According to PET-OMat-S (machine-learned potential), MnFeGa2 (P4/mmm) has an enthalpy of formation of -0.10 eV atom⁻¹.

At the PBE level, CdZn4S5 (P3m1) (+2% biaxial strain in the (0001) plane) shows a theoretical energy gap of 1.53 eV. When CdZn4S5 (alloy, F-43m) is measured, the band gap is 3.25 eV (film, 190 nm, optical absorption).

At the PBEsol+D3 level, InSbSe2Te (R3m) shows an enthalpy of formation of -0.33 eV atom⁻¹.

At the PBEsol level, SrCaGa2H2F8 (I4/mmm) (-1% (100) biaxial strain) shows a V/N of 13.1 Å^3/atom.